compound, space group, theory, result, experimental value
K2ZnZrSe3S, Pm, r2SCAN, energy of formation -1.41 eV/atom, -
RbK2BiSe3(100) slab, P213, r2SCAN+rVV10, surface energy 0.32 J/m2, -
Ba2As, R3m, r2SCAN+rVV10, volume 49.6 Å³/atom, Ba2As (I4/mmm): volume 38.07 Å³/atom (diffraction)
TaNbSi, Fmmm, r2SCAN, volume 16.1 Å³/atom, -